hybrid DFT (HSE06) gives a nearest-neighbor $\mathrm{Be_{Ga}}$–$\mathrm{Va_{Ga}}$ pair in β-Ga$_{2}$O$_{3}$ [#12] (remark: Be_Ga–v_Ga can rearrange into a lower defect) an E(-2/-3) - E$_{VBM}$ of 2.43 eV and an E$_{CBM}$ - E(-2/-3) of 1.76 eV.
r2SCAN+rVV10 predicts that a (01-111) slab of TaSe$_{2}$ [#166] (Se-terminated, with Se, Ta and Se beneath) has a work function of 5.14 eV. In the lab, TaSe2 (P63/mmc) shows a work function of 5.5 eV (film, 4 layers, in-situ ultraviolet photoemission).
DFT (r2SCAN) predicts that a configurationally random alloy of TiPt$_{2.25}$Ir$_{0.75}$ [#221] has a mean atomic volume of 14.8 A^3/atom.
r2SCAN+rVV10 predicts that a (010) slab of NH$_{4}$Sn(SO$_{4}$)F [#14] (SnO-terminated, with SO beneath) has an offset of the empty surface band minimum below the bulk CBM of 0.27 eV and a half the trace of the surface stress tensor (tensile positive) of 0.3 N/m.
r2SCAN+rVV10 with HSE06 band edges predicts that the $\mathrm{In_{i}}$ defect in In$_{3}$AlSb$_{4}$ [#215] (remark: further charges may be stable) has an E(+1/0) - E$_{VBM}$ of 0.83 eV and an E$_{CBM}$ - E(+1/0) of 0.00 eV.
r2SCAN with HSE06 band edges gives the $\mathrm{Va_{O}}$ defect in orthorhombic perovskite SrHfO$_{3}$ [#62] (Wyckoff position 4c at (0.48, 0.25, 0.57), growth conditions giving the defect its lowest formation energy) (remark: further charges may be stable) an E$_{form}$ at the VBM (q = +2) of -6.93 eV, an E$_{form}$ at the VBM (q = +1) of -3.38 eV and an E$_{form}$ at the VBM (q = 0) of 1.09 eV.
DFT (r2SCAN) predicts that $\mathrm{N_{i}}$ diffusion in cuprite Cu$_{2}$O (singly positive, unpaired electrons: 2) has an energy barrier for three-dimensional migration of 1.11 eV.
DFT (r2SCAN) predicts that a self-trapped hole polaron in GaAlP$_{2}$ [#115] (remark: no self-trapped carrier was found) has a trapping energy of 0.00 eV.
hybrid DFT (HSE06) predicts that a nearest-neighbor $\mathrm{Mg_{Ga}}$–$\mathrm{Mg_{Ga}}$ pair in 3C-GaP has a defect magnetic moment μ in the q = -1 state of 1 Bohr magnetons and a defect magnetic moment μ in the q = -2 state of 0 Bohr magnetons.
DFT (r2SCAN) gives a (110) slab of Mn$_{2}$Fe [#15] (Mn-terminated, with Mn and Fe beneath) a half the trace of the surface stress tensor (tensile positive) of 1.2 N/m.
hybrid DFT (HSE06) gives a nearest-neighbor $\mathrm{Al_{Ge}}$–$\mathrm{N_{O}}$ pair in rutile GeO$_{2}$ (remark: Al_Ge–N_O(+4) may not be converged) a defect magnetic moment μ in the q = +4 state of 0 Bohr magnetons.
r2SCAN with HSE06 band edges predicts that the $\mathrm{In_{Cd}}$ defect in Cd$_{3}$O$_{2}$S [#9] (at (0, 0.08, 0) on Wyckoff site 4a, growth optimized to form this defect) (remark: further charges may be stable; Its formation energy is below zero at every Fermi level, so either the crystal takes up this defect in bulk, or a competing phase that would limit it isn't listed) has an E$_{form}$ at the VBM (q = +1) of -1.47 eV and an E$_{form}$ at the VBM (q = 0) of -0.34 eV.